DFT results

InGa3N4 (P-43m) by r2SCAN+rVV10 → calculated smallest valence-to-conduction band gap at the same k-point 1.310 eV; vs measured: In0.25Ga0.75N (alloy, wurtzite, P63mc): band gap 2.71 eV (film, spectroscopic ellipsometry)
Cd3Zn5O8 (P3m1) by HSE06 → calculated smallest valence-to-conduction band gap at the same k-point 1.298 eV
monoclinic SrAuO₂ (C2/m) by PBEsol+D3 → calculated smallest valence-to-conduction band gap at the same k-point 1.666 eV
monoclinic AsS₂ (C2) by HSE06+D3(BJ) → calculated smallest valence-to-conduction band gap at the same k-point 2.748 eV